| compound | space group | case | theory | remark | result | lab value |
|---|---|---|---|---|---|---|
| L10 PtPd | - | -0.75% biaxial strain in the (001) plane | GGA-PBEsol | doubtful | mean density of states in a window of roughly ±0.4 eV centred on EF 1.591 states/eV per atom | - |
| rock-salt BaO | Fm-3m | - | GGA-PBEsol | - | formation energy -2.6 eV per atom | formation enthalpy -553.5 kJ/mol |
| MgCdSn2O6 | Cm | neutral Sn vacancy (site 2 of 2), 30-atom cell | GGA-PBE | - | net magnetic moment of the simulation cell (spin only) 4 μB; largest single-site spin moment (m_max) 0.718 μB | - |
| Hf2CSn MAX phase | P63/mmc, hexagonal | - | r²SCAN | - | cell length a 3.332 Å; unit-cell parameter c 14.38 Å | a = 3.32, c = 14.388 Å |
| GeC3 | P-4m2 | - | HSE06@PBE | - | calculated largest Eg near the Fermi energy 2.301 eV; calculated ε(lowest unoccupied) − ε(highest occupied) 2.301 eV | - |
| hexagonal Ti2Sn | P63/mmc, hexagonal | - | GGA-PBE | doubtful: the average over energy may be far from the value at the Fermi level itself, and can even change the other way | mean density of states in a window of roughly ±0.4 eV centred on EF 0.900 states/eV per atom | - |
| trigonal AuCuGe2 | P-3m1, trigonal | (10-10) facet, thickness t = 6.9 Å | GGA-PBE | doubtful | mean density of states in a window of roughly ±0.2 eV centred on EF 0.320 states/eV per atom | - |
| wurtzite cadmium telluride | P63mc, hexagonal | (11-20) facet, thickness t = 11.6 Å | PBE+D3(BJ) | - | IP 5.4 eV | CdTe (phase not stated): ionisation energy 5.78 eV (p-type, quoted as hole affinity) |
| 1T-HfSe2 | P-3m1 | sheet, 1 layer | LDA | - | IP 5.6 eV | - |
| α-germanium monotelluride | - | (11-20) facet, thickness t = 22.9 Å | GGA-PBE | - | CBM depth below vacuum 4.2 eV | GeTe (R3m): electron affinity 4.2 eV (2e+20 carriers per cm³, from Al-Al2O3-GeTe junction, tunnelling) |
| tetragonal WMoSi4 | P4/mmm, tetragonal | (101) facet, thickness t = 11.9 Å | PET-MAD-S 1.6 (machine-learned potential) | - | surface energy σ 2.3 J m⁻² | - |
| trigonal TaSi3C2Ge2 | P3m1, trigonal | (11-20) facet, thickness t = 5.1 Å | GGA-PBEsol | - | surface energy σ 1.0 J m⁻² | - |
| monoclinic silver(I) telluride | - | (010) facet, thickness t = 8.8 Å | r²SCAN | - | IP 4.9 eV | - |
| GaAs | - | (110) film, about 10 Å thick, with Sb for the outermost As | HSE06@PBE | - | CBM depth below vacuum 3.9 eV | - |
| trigonal ZrOsP | P31m, trigonal | - | LAK | doubtful: the average over energy may be far from the value at the Fermi level itself, and can even change the other way | mean density of states in a window of roughly ±0.4 eV centred on EF 0.428 states/eV per atom | - |
| rhombohedral RhPt | R-3m, rhombohedral | - | SevenNet-l3i5 (machine-learned potential) | - | formation energy 0.0 eV per atom | - |
| monoclinic CdHg4ZnSe6 | Cm, monoclinic | (010) facet, thickness t = 19.2 Å | PBE+D3(BJ) | - | IP 5.4 eV | - |
| Fe3Ni2 | - | (001) film, film thickness ca. 13 Å, Miller indices {100} in the underlying tetragonal lattice, Pd substitution at the outermost Ni positions | LDA | - | mean density of states in a window of roughly ±0.2 eV centred on EF 1.050 states/eV per atom; spin polarization ratio near the Fermi energy -27.61 %; largest single-site spin moment (m_max) 2.657 μB | - |
| alpha-silicon nitride | P31c, trigonal | - | PBE+D3(BJ) | doubtful: it includes the strain energy of another functional's geometry | formation energy -1.2 eV per atom | formation enthalpy -850.9 kJ/mol (α) |
| monoclinic Ge2SnSiO8 | Pm, monoclinic | - | GGA-PBEsol | - | density ρ 6.001 g/cc; mean nearest-neighbour distance 1.866 Å; cell length a 4.440 Å; b 2.923 Å; unit-cell parameter c 8.957 Å; angle between the a and c axes of the conventional cell 90.63 ° | - |
| β-cristobalite silicon dioxide | Fd-3m, cubic | - | rigid-ion Morse (force field) | - | volume 17 Å^3/atom | volume 15.04 Å³/atom (diffraction) |
| monoclinic TaVF | Cm, monoclinic | - | PET-MAD-S 1.6 (machine-learned potential) | doubtful: it relaxed to a cell whose proportions differ from the given one's by over 8% | lowest Γ-point phonon frequency excluding acoustic modes (imaginary reported as negative) 128.1 1/cm | - |
| IrNiSi2 | - | (010) film, film thickness ~12 Å, plane indexed on the ordered lattice, Ru replacing the outermost Ir atoms | GGA-PBE | - | mean nearest-neighbour distance 2.319 Å; distance between the outermost atomic planes 10.91 Å; distance from a substituted site to the nearest host atom in the film 2.294 Å | - |
| trigonal Mg4H2O5 | P-3m1, trigonal | - | PBE+D3(BJ) | - | calculated energy gap 4.5 eV | - |
| trigonal SnPtSe4 | P-3m1, trigonal | - | GGA-PBE | - | mean density of states in a window of roughly ±0.4 eV centred on EF 0.204 states/eV per atom | - |
| tetragonal Pb2Cd2SeS3 | I4/mmm, tetragonal | - | LDA | - | mean density of states in a window of roughly ±0.4 eV centred on EF 0.154 states/eV per atom | - |
| In | I4/mmm | (001) surface, 13.9 Å film | GGA-PBE | - | surface energy σ 0.4 J m⁻² | In (I4/mmm): mean surface energy 0.674 J/m² (high temperature, near melting point) |
| rhombohedral LaYGeI2 | R3m, rhombohedral | - | PET-OMAD-S+D3(BJ) (machine-learned potential) | - | lowest Γ-point phonon frequency excluding acoustic modes (imaginary reported as negative) 57.49 1/cm | - |
| quartz-type germania | - | neutral O interstitial, O-rich limit, 27-atom supercell | LDA | doubtful: it includes the strain energy of another functional's geometry | energy of formation 1.4 eV | - |
| rhombohedral MoSeTe | R3m, rhombohedral | sheet, layer count 1 | GGA-PBEsol | doubtful: it includes the strain energy of another functional's geometry | formation energy -0.5 eV per atom | - |
| Al2SeS | - | Se-site P in a sheet, substituted fraction x = 1/9 | HSE | - | calculated ε(lowest unoccupied) − ε(highest occupied) 1.259 eV; largest single-site spin moment (m_max) 0.282 μB | - |
| orthorhombic Ge3Si5 | Amm2, orthorhombic | neutral H interstitial, Si-rich limit, 32-atom supercell | r²SCAN | - | energy of formation 1.6 eV | - |